Q: What does PBE give for ordered Hf0.5ZrTi0.5N (space group Amm2)?
A: The a-axis length is 3.229 angstrom, the length of lattice vector b is 7.690 angstrom and the c is 7.292 angstrom.

Task: estimate the PBEsol result for a neutral H interstitial in β-ZrSi (space group Cmcm) (24-atom cell).
Answer: maximum change in position of a host atom 0.056 angstrom

Q: What does r2SCAN+D3(BJ)-ATM give for the (100) surface of tetragonal strontium titanium trioxide (film thickness 5.6 Å)?
A: The specific surface energy is 1.24 J/m².

Task: estimate the PBE result for YLaSb2Te2 (space group P4mm) (remark: doubtful).
Answer: DOS near E_F (about ±0.4 eV) 0.213 states/eV per atom

Task: estimate the PBEsol result for the (10-10) surface of 2H-carborundum (d_slab = 16.0 Å, hydrogen termination).
Answer: EA 2.55 eV

Task: estimate the r²SCAN result for the (001) surface of rock-salt ytterbium(II) telluride (film thickness 15.6 Å).
Answer: specific surface energy 0.42 J/m²

Task: estimate the PBE result for TiSi2O6 (space group C2).
Answer: cell volume per atom 15.3 Å³/atom

Task: estimate the rev-vdW-DF2 result for a 2D sheet of CrPCl (space group P3m1) (2 layers thick).
Answer: nearest-neighbor distance averaged over all atoms 2.353 angstrom, vertical height h between the lowest and highest atoms 8.163 angstrom and mean layer spacing 5.552 angstrom

Q: What does SevenNet-l3i5 (machine-learned potential) give for the (11-20) surface of wurtzite GaN (space group P63mc) (14.3 Å film)?
A: The specific surface energy is 1.58 J/m².

Q: What does PBE give for neutral antisite lithium on the indium sublattice (Li_In) in lithium indium ditelluride (space group P3m1) (36 atoms/cell) (remark: doubtful: the moment doesn't fit the electron count, so bands are partly filled on this k-mesh)?
A: The total magnetic moment per cell is 0.510 Bohr magnetons and the largest single-site spin moment (m_max) is 0.138 Bohr magnetons.

Task: estimate the HSE06@PBE result for the (010) surface of ordered Ga0.5Al0.5As (space group Cm) (film thickness 10.0 Å).
Answer: EA 3.69 eV

Q: What does LAK give for ordered W0.5Mo0.5N (space group P-6m2)?
A: The DOS near E_F (about ±0.4 eV) is 0.549 states/eV per atom.

Q: What does PBEsol give for the (100) surface of ordered Sn0.5Si0.5O2 (space group Pmn21) (film thickness 4.4 Å)?
A: The EA is 6.82 eV.

Task: estimate the MACE-MPA-0 (machine-learned potential) result for Zr3VN4 (zirconium vanadium nitride) (space group Cmmm).
Answer: formation energy per atom -1.50 eV atom⁻¹

Task: estimate the MACE-MPA-0+D3(BJ) (machine-learned potential) result for the (0001) surface of alpha-aluminum(III) oxide (film thickness 6.6 Å).
Answer: specific surface energy 1.93 J/m²
In experiments on Al2O3 (R-3c), the mean surface energy is 1 J/m² (from equilibrium with liquid nickel, sessile drop).

Q: What does PBEsol give for sulfur incorporated on the nitrogen sublattice (S_N) (site 1 of 3) in ordered Ta0.2Nb0.8N (space group P-6m2) (1 out of 20)?
A: The DOS near E_F (about ±0.4 eV) is 0.112 states/eV per atom.

Task: estimate the PBEsol result for Sc2FeCoO6 (scandium iron cobalt oxide) (space group R3).
Answer: formation energy per atom -2.30 eV atom⁻¹

Q: What does PW91 give for trirutile Ta2VO6 (remark: not the ground state)?
A: The largest single-site spin moment (m_max) is 2.248 Bohr magnetons.

Task: estimate the LDA result for Zr2O2STe (space group P21).
Answer: average distance between Zr and its 3 nearest neighbours 2.105 angstrom

Task: estimate the r²SCAN result for the (11-20) surface of intermetallic WCo (space group P-6m2) (film thickness 4.0 Å) (remark: doubtful).
Answer: electron work function 4.24 eV

Task: estimate the r²SCAN result for the (110) surface of HfNbC2 (hafnium niobium carbide) (space group P4/mmm) (film thickness 4.5 Å).
Answer: electron work function 3.13 eV

Q: What does LDA give for the (110) surface of chalcopyrite zinc silicon diphosphide (film thickness 3.8 Å) (remark: doubtful: it includes the strain energy of another functional's geometry)?
A: The specific surface energy is 0.90 J/m².

Q: What does PBEsol give for CsKAgSbCl6 (space group F-43m)?
A: The ε_∞ (isotropic average) is 4.798, the zero-frequency electronic refractive index (directional average) is 2.191 and the birefringence Δn (n_e − n_o) is 0.000.

Task: estimate the r2SCAN+D3(BJ) result for ZrSn2S5Se (space group P3m1).
Answer: a-axis length 3.692 angstrom and c 17.89 angstrom

Q: What does r2SCAN+D4 give for the (11-20) surface of NaBiSSe (space group R3m) (film thickness 6.1 Å)?
A: The ionisation energy is 4.77 eV.

Q: What does r2SCANh give for a neutral Ge-on-Si antisite in Sn3SiGe4 (space group P3m1) (32-atom cell)?
A: The calculated energy gap between occupied and unoccupied states is 0.200 eV.

Q: What does PET-MAD-S 1.6+D3(BJ) (machine-learned potential) give for ordered NbBr2.5Cl1.5 (space group Cm)?
A: The cell volume per atom is 27.5 Å³/atom.

Task: estimate the PET-MAD-S 1.6 (machine-learned potential) result for intermetallic TiTaRu2 (space group P4/mmm) (remark: without LO-TO splitting).
Answer: highest optical phonon frequency at Γ 235 1/cm

Q: What does HSE03 give for Sc2InGaAl2N6 (space group Amm2)?
A: The calculated bandgap is 1.64 eV.

Task: estimate the LDA result for barium monosilicide (space group Cmcm).
Answer: formation energy per atom -0.58 eV atom⁻¹
Experiment gives it a formation enthalpy of -100 kJ/mol (give or take 0.03, by Knudsen effusion).

Q: What does PBE give for a neutral H interstitial in rock-salt TaC (space group Fm-3m) (32-atom cell)?
A: The maximum change in position of a host atom is 0.150 angstrom.

Q: What does PET-MAD-S 1.6+D3(BJ) (machine-learned potential) give for Li2AgNbS4 (space group P-42m)?
A: The elastic-constant Debye temperature T_D is 208.2 K.